Calculated properties

We ran PET-OMAD-S (machine-learned potential) on rhombohedral K4HgP2 (space group R-3m) and found that its bulk modulus B0 is 18 GPa.

We ran DFT-PBEsol on sphalerite-type cadmium(II) telluride (-0.5% isotropic strain within the (110) plane) and found that its ν_VRH is 0.352, its longitudinal wave speed cL in a polycrystal is 3.247 km s⁻¹, its polycrystalline shear wave velocity is 1.550 km s⁻¹ and its Debye temperature from elastic wave velocities is 159.9 K. In experiments on unstrained CdTe (sphalerite, F-43m), the Debye temperature is 164 K (0 K). In experiments on unstrained CdTe (zincblende, F-43m), the Poisson's ratio is 0.41, the longitudinal speed of sound is 3.35 km/s and the transverse speed of sound is 1.7 km/s (300 K).

We ran GFN1-xTB (tight binding) on cubic In3BP4 (space group P-43m) and found that its longitudinal wave speed cL in a polycrystal is 5.112 km s⁻¹, its polycrystalline shear wave velocity is 2.504 km s⁻¹ and its Debye temperature from elastic wave velocities is 297.2 K.

We ran DFT-PBEsol on tetragonal Cd2SSe (space group P-4m2) (-2.4% isotropic strain within the (001) plane) and found that its average electron effective mass is 0.07 mₑ.

When hcp hafnium metal (space group P63/mmc) (at p = 3 GPa) is calculated with DFT-PBE (remark: without LO-TO splitting), the highest Γ-point phonon frequency is 107 cm-1.

We ran DFT-PBEsol on monoclinic YIn2Cu3O6 (space group C2/m) and found that its average volume per atom is 14.2 Å³/atom.

When SrGaSnH (space group P3m1) (+1.6% biaxial strain in the (0001) plane) is calculated with HSE06@PBE, the calculated lowest direct bandgap is 0.996 eV.

We ran DFT-PBEsol on rock-salt strontium monotelluride (-1.2% isotropic strain within the (110) plane) and found that its bulk modulus B0 is 38 GPa. As measured, SrTe (Fm-3m) has a bulk modulus of 40 GPa (powder, high-pressure X-ray diffraction).

We ran DFT-PBEsol on RbK3Cl4 (space group Pm-3m) and found that its bulk modulus B0 is 18 GPa. When K0.75Rb0.25Cl (alloy, rock salt, Fm-3m) is measured, the bulk modulus is 17.32 GPa (300 K, adiabatic, from single-crystal constants, resonance).

When tetragonal calcium dicarbide (CaC2) (space group I4/mmm) is calculated with DFT-PBEsol (remark: without LO-TO splitting), the highest Γ-point phonon frequency is 1876 cm-1. Experiment gives it a highest zone-centre phonon of 1860 cm⁻¹ (powder).

When trigonal Pt2Al3 (space group P-3m1) (under uniaxial strain of +1% in the [0001] direction, other dimensions fixed) is calculated with DFT-PBEsol, the average distance from each atom to its closest neighbor is 2.531 Å, the smallest first-neighbour distance of platinum is 2.520 Å and the largest Pt–ligand distance in the first coordination shell is 2.983 Å.

We ran MACE-MPA-0 (machine-learned potential) on rock-salt scandium monoantimonide (at p = 6 GPa) and found that its average volume per atom is 23.6 Å³/atom. In the lab, ScSb (Fm-3m) at ambient pressure shows a volume of 25.14 Å³/atom (diffraction).

We ran DFT-PBEsol on fcc Ir (space group Fm-3m) (at 5 GPa) and found that its EPC constant λ is 0.382 and its electron mean free path at 300 K is 9.663 nm. In the lab, Ir (Fm-3m) at ambient pressure shows an electron–phonon coupling constant of 0.33 (by McMillan's formula, from Tc and Debye temperature, assuming mu* = 0.13).

When MgCu2-type ZrZn2 (-3% uniaxial strain parallel to [001]) is calculated with DFT-r2SCAN (remark: doubtful), the room-temperature resistivity is 92.7 μΩ·cm.

When rock-salt zirconium(IV) carbide (space group Fm-3m) is calculated with DFT-r2SCAN, the room-temperature resistivity is 18.1 μΩ·cm. Experimentally, ZrC (Fm-3m) has a resistivity of 64 μΩ cm (NaCl type (B1), 298 K).

We ran DFT-PBEsol on 6H-carborundum (space group P63mc) (P63mc starting geometry) (remark: doubtful: the k-mesh, or the interpolation on it, may be too coarse) and found that its κl,avg (300 K) is 363.0 W/mK, its κL,c(300 K) is 265.2 W/mK and its orientation-averaged phonon thermal conductivity at 300 K for isotopically pure material is 408.8 W/mK. When it is measured, the thermal conductivity is 4.9 W/(cm K), or 490 W/(m K) (6H, 298 K) and the thermal conductivity is 273 W/(m K) (6H, single crystal, along c, 300 K, semi-insulating).

We ran DFT-PBEsol on hcp titanium ((0001) biaxial strain, ε∥ = -2.4%, ε⊥ = 0) and found that its average distance from each atom to its closest neighbor is 2.816 Å, its smallest first-neighbour distance of titanium is 2.816 Å and its largest Ti–ligand distance in the first coordination shell is 2.832 Å.

When half-Heusler TiNiGe (space group F-43m) (at p = 3 GPa) is calculated with DFT-PBEsol, the lowest ω_opt(Γ) (< 0 if imaginary) is 253.8 cm-1, the κl,avg (300 K) is 26.59 W/mK and the orientation-averaged phonon thermal conductivity at 300 K for isotopically pure material is 29.72 W/mK.

We ran r²SCAN+D3(BJ) on MgO (space group Fm-3m) and found that its average volume per atom is 9.1 Å³/atom. Experiment gives it a volume of 9.34 Å³/atom (296 K, diffraction).

When cubic potassium tantalum oxide (KTaO3) (space group Pm-3m) (-1.2% isotropic strain within the (001) plane) is calculated with HSE06@PBE, the calculated lowest direct bandgap is 4.582 eV. In experiments on unstrained KTaO3 (Pm-3m), the smallest direct gap is 4.15 eV (295 K, spectroscopic ellipsometry).

We ran DFT-PBE on cubic Mg3ZnO4 (space group Pm-3m) (-2% isotropic strain within the (001) plane) and found that its average electron effective mass is 0.28 mₑ.

We ran PET-OMAD-S (machine-learned potential) on Ga3P2Sb (space group I-4m2) (remark: without LO-TO splitting) and found that its highest Γ-point phonon frequency is 336 cm-1. In experiments on Ga3P2Sb (alloy, F-43m), the highest zone-centre phonon is 335 cm⁻¹ (film, Raman scattering).

When CuWMoAl (space group F-43m) is calculated with DFT-PBEsol, the formation enthalpy is 0.18 eV/atom.

We ran AM05 on w-boron nitride (space group P63mc) (shear strain of +0.75% between the [11-20] and [0001] directions) and found that its average electron effective mass is 0.41 mₑ.